Simulation summary

TaWC (space group P3m1) by DFT-PBEsol => bulk modulus 302 GPa
PtPdGe$_2$ (010) surface (space group Pmn2$_1$), 17.2 Å film by DFT (LDA) => work function 4.93 eV
PtNiAl2 (space group I4/mmm), (100) surface, 6.2 Å film by DFT-r2SCAN => mean distance to the nearest neighbour 2.502 Å, distance between the film's outermost nuclei 4.361 Å, shortest distance between two atoms 2.410 Å
ScInSi$_2$O$_7$ (space group C2), neutral $\mathrm{Vac_{Si}}$ defect, 33-atom cell by DFT-PBE => mean outward shift of the defect site's first shell of neighbours 0.357 Å, largest shift of a host atom 1.247 Å
IrPdSi$_2$ (100) surface (space group Pmn2$_1$), 5.2 Å film by DFT (LDA) => calculated band gap 0.00 eV
Ga$_2$AlAs$_3$ (space group I$\bar{4}$m2) by DFT-PBE => volume 23.9 Å³/atom
NdGaO3 (space group R-3c) by r2SCAN+rVV10 => net magnetic moment 0.60 μB/atom
rock-salt NaBr (space group Fm-3m) by TPSS => bulk modulus 18 GPa; vs measured: bulk modulus 19.9 GPa (298 K)
ZrTaSnSe$_4$S$_2$, nanosheet by DFT (LDA) => density of states within about 0.4 eV of the Fermi level 0.286 states/eV per atom
ordered K$_{0.5}$Na$_{0.5}$SbO$_3$ (space group R3) by DFT-PBE => bulk modulus 43 GPa
wurtzite BP (space group P63mc), (10-10) surface, 8.3 Å film by DFT-PBEsol => electron affinity 4.51 eV
FeCo$_2$ (11$\bar{2}$0) surface (space group P$\bar{6}$m2), 7.3 Å film by DFT-PBEsol => net magnetic moment 2.06 μB/atom
BiSbTe$_3$ (space group R3m), nanosheet, 3 layers by PBE+D3(BJ) => cleavage energy 0.47 J/m2
HfSn$_2$S$_5$Se (space group Cm) by r2SCAN+D3(BJ) (remark: doubtful) => hole mass (harmonic mean over directions) 0.739 m_e
LiNiAl2 (space group Fm-3m) by WC => density of states within about 0.4 eV of the Fermi level 0.247 states/eV per atom
ordered Mg$_{0.25}$Zn$_{0.75}$O (space group I222), $\mathrm{F_{O}}$ defect, under -1.5% of biaxial strain in the (100) plane, 1 in 16 by DFT-PBE => lattice constant a 4.545 Å, lattice constant b 4.790 Å, lattice constant c 9.087 Å, mean distance from the doped site to its 4 nearest neighbours 2.185 Å, change in volume per atom 1.641 %
SnPbSi$_3$Ge$_5$ (space group P1) by GFN1-xTB (tight binding) => highest zone-centre vibration of the computed cell 334.1 cm⁻¹
Hf2ZrWO8 (space group P-4m2) by PET-OMat-S (machine-learned potential) => elastic Debye temperature 474.1 K
ordered Mg$_{0.5}$Zn$_{0.5}$O (11$\bar{2}$0) surface (space group P3m1), 8.2 Å film by rigid-ion Morse (force field) => surface energy 1.27 J/m2
t-ZrO$_2$ (100) surface, 3.6 Å film by revPBE => calculated band gap 3.54 eV; vs measured: bulk ZrO2 (tetragonal, P42/nmc): band gap 5.8 eV
MgNb2O6 (space group P-421m), (100) surface, 9.5 Å film by HSE06@PBE => calculated band gap 5.03 eV; vs measured: bulk MgNb2O6 (Pbcn): optical gap 4.2 eV (single crystal, 15 K, optical absorption edge)
LaSO (110) surface (space group Cmce), 10.7 Å film by DFT-r2SCAN => mean distance to the nearest neighbour 2.217 Å, distance between the film's outermost nuclei 9.973 Å, shortest distance between two atoms 2.090 Å
Li2AuGa (space group F-43m) by DFT-r2SCAN => volume 14.7 Å³/atom; vs measured: volume 14.81 Å³/atom (diffraction)
ordered Sn$_{0.25}$Si$_{0.25}$Ge$_{0.5}$ (11$\bar{2}$0) surface (space group P3m1), 4.1 Å film, hydrogen-capped by DFT-PBEsol => ionization energy 5.43 eV
CeTiS$_2$ (space group R$\bar{3}$m) by MACE-MPA-0 (machine-learned potential) => lowest optical phonon at the zone centre (negative if imaginary) 119.6 cm⁻¹
orthorhombic IrSi (001) surface, 12.5 Å film by DFT-PBEsol => density of states within about 0.2 eV of the Fermi level 0.463 states/eV per atom
GaSc3O6 (space group R-3) by r2SCAN+D3(BJ)-ATM => calculated widest gap near the Fermi level 4.845 eV, calculated gap between filled and empty levels 4.845 eV
Hf2SnS6 (space group C2/m), sheet, 1 layer by PW91 => ionization energy 6.56 eV
HfZrSe4 (space group C2/m), sheet, 2 layers by DFT (LDA) => electron affinity 5.46 eV
CdZnS2 (space group P63mc), neutral Cd-on-Zn antisite, 32-atom cell, from the pure elements by BLYP+D3(BJ) => formation energy 0.30 eV
Al$_2$InGa$_3$P$_6$ (space group Cm) by DFT-PBEsol => hole mass (harmonic mean over directions) 0.274 m_e, energy of mixing from InGaP2 and AlGaP2 in the Cm structure -0.516 meV/atom
KYS2 (space group R-3m), (11-20) surface, 4.1 Å film by DFT-HSE06 => calculated smallest direct gap 4.014 eV